First-principles data

ZnGaAlO4 [Imma], under biaxial strain of +2.4% in the (001) plane, other dimensions fixed by DFT (PBEsol) => mean distance to the nearest neighbour 1.962 Å, shortest distance from Ga to its first shell of neighbours 2.010 Å, longest distance from Ga to its first shell of neighbours 2.017 Å
Ca2NbSnO6 [I4/m], 7.5 GPa by r2SCAN meta-GGA => volume 12.2 Å³/atom
rhombohedral SbI3 [R-3], at 2 GPa by GLLB-SC => calculated band gap 2.89 eV; vs experiment: SbI3 (R-3) at ambient pressure: band gap = 2.1 eV (single crystal, 295 K, optical absorption)
RuCoAl2 [P4/mmm], uniaxially strained by +2% along [110], zero transverse strain by DFT (PBEsol) => density of states within about 0.2 eV of the Fermi level 0.616 states/eV per atom, mean Fermi velocity 3.933 10⁵ m/s, energy relative to the unstrained cell 4.790 meV/atom, uniaxial stress, positive in tension 6.218 GPa